triclinic SrBi4O8 [P-1, no. 2] was studied in DD-r2SCANH with spin-orbit coupling, where its calculated electronic band gap equals 2.96 eV.
SrSnS3 [Pnma] was studied in hybrid DFT (HSE06), where its calculated electronic band gap equals 1.61 eV.
Within r2SCANh, Bi24Ga7AsO48 [Cm] is found to have a calculated electronic band gap of 3.22 eV.
Within hybrid DFT (HSE06), orthorhombic AuS2Br [C2221, no. 20] is found to have a calculated electronic band gap of 1.47 eV.
Bi14Mo5O36 [C2] was studied in DD-r2SCANH with spin-orbit coupling, where its calculated electronic band gap equals 4.00 eV.
moncheite (PtTe2) was studied in hybrid DFT (HSE06), where its calculated electronic band gap equals 0.00 eV. Measurements on PtTe2 (1T monolayer, P-3m1) find a band gap of 0.51 eV (monolayer, film, scanning tunneling spectroscopy).
Within DFT (r2SCAN), triclinic Ba8GaRh7F40 [P-1, no. 2] is found to have a calculated electronic band gap of 0.86 eV.
half-Heusler LiMgSb was studied in DD-r2SCANH with spin-orbit coupling, where its calculated electronic band gap equals 1.80 eV.